formula, space group, case, theory, result, observed
L12 Fe₃Ge, -, -0.8% biaxial strain in the (001) plane, LAK, DOS near EF (about ±0.2 eV) 0.337 states/eV per atom; average Fermi velocity 6.185 10⁵ m/s; degree of spin polarisation around EF 0.00 %; largest local spin magnetic moment μ_spin 2.799 μ_B, "unstrained Fe3Ge (Pm-3m): ordered moment = 2.2 μB (for Fe, by magnetisation measurements)"
Mo₅RuCuAl intermetallic, #25, -, DFT (PBEsol), DOS near EF (about ±0.2 eV) 0.561 states/eV per atom; shear modulus (VRH average) 122.2 GPa; Hill Young's modulus EH 315.8 GPa; Poisson's ratio (Voigt–Reuss–Hill average) 0.292; longitudinal wave speed cL in a polycrystal 6.555 km s⁻¹; transverse wave speed cT in a polycrystalline solid 3.551 km s⁻¹, -